First-principles data

DFT-PBE predicts that Ti3NbO8 (P2/m) (-1.5% biaxial strain in the (100) plane) has an E(ε) − E(0) of 3.921 meV atom⁻¹ and an average in-plane stress (tensile positive) of -4.136 GPa.

PET-OMAD-S (machine-learned potential) gives Ge$_{11}$Si$_3$ (Cm, No. 8) a lowest optical phonon frequency at Γ (imaginary shown as negative) of 62.24 cm-1.

SCAN gives orthorhombic-I hafnia (Pbca, No. 61) (remark: doubtful: it includes the strain energy of another functional's geometry) a ΔE$_f$ of -3.91 eV atom⁻¹. Experiment gives HfO2 (monoclinic, P21/c) a formation enthalpy of -1144.7 kJ/mol, or -3.9547 eV/atom (298 K).

DFT-PBEsol gives FeCo$_2$NiB$_4$ (Pm, No. 6) (+2% [010] uniaxial strain) a longest Co–X distance (X = first-shell neighbor) of 2.156 Å and a strain averaged over the two transverse directions of -0.671 %.

PBE+D4 predicts that In$_4$P$_2$AsSb (P$\bar{4}$m2, No. 115) has a stiffness matrix element C44 of 33.63 GPa, a Voigt-Reuss-Hill Poisson ratio ν$_{VRH}$ of 0.302, a theoretical Vickers hardness (H$_v$, empirical model) of 3.785 GPa, a polycrystalline longitudinal elastic wave velocity v$_l$ of 4.133 km/s, a polycrystalline transverse sound velocity of 2.200 km/s and an elastic Debye temperature θ$_D$ of 238.8 K.

SCAN gives CdZnSe$_2$ (P3m1, No. 156) a direction-averaged hole mass m$_h$ (harmonic mean) of 0.282 m0.

DFT-PBEsol predicts that Sn$_3$C$_2$Ge (P3m1, No. 156) has a density of electronic states g(E) within roughly 0.2 eV on either side of the Fermi level of 0.265 states/eV per atom.

SevenNet-l3i5 (machine-learned potential) predicts that Hg$_2$Zn$_5$S$_6$Te (R3m, No. 160) has a K$_0$ of 58 GPa.

DFT (LDA) predicts that Na2O (Fm-3m) (-2.4% uniaxial strain along [111]) (remark: without LO-TO splitting) has a highest Γ-point phonon frequency of 338 cm-1.

optB88-vdW predicts that WMoO$_5$ (I4mm, No. 107) (under an applied pressure of 5 GPa) has an average volume per atom of 17.3 A^3/atom.

BLYP predicts that niobium oxide arsenate (P4/nmm, No. 129) (remark: doubtful) has a direction-averaged hole mass m$_h$ (harmonic mean) of 2.486 m0.

DFT-r2SCAN gives SnZnSSe (P4/mmm, No. 123) (fixed PbZnSSe cell) a density of electronic states g(E) within roughly 0.2 eV on either side of the Fermi level of 0.211 states/eV per atom and a Fermi-surface average of v$_F$ of 8.264 10⁵ m/s.

PBE+D3(BJ) predicts that AlBN$_2$ (P$\bar{3}$m1, No. 164) (under an applied pressure of 1.5 GPa) has an electron effective mass m* of 0.73 m0.

MACE-MPA-0 (machine-learned potential) gives chromium niobate (Cmmm, No. 65) (remark: without LO-TO splitting) a highest Γ-point phonon frequency of 779 cm-1.

DFT-PBE predicts that 4H-silver (initial structure: P63/mmc) has an average volume per atom of 17.8 A^3/atom. Experiment gives it a volume of 18.04 Å³/atom (diffraction).

LAK predicts that Li2BrCl (Fd-3m) (remark: doubtful: it includes the strain energy of another functional's geometry) has a ΔE$_f$ of -1.98 eV atom⁻¹.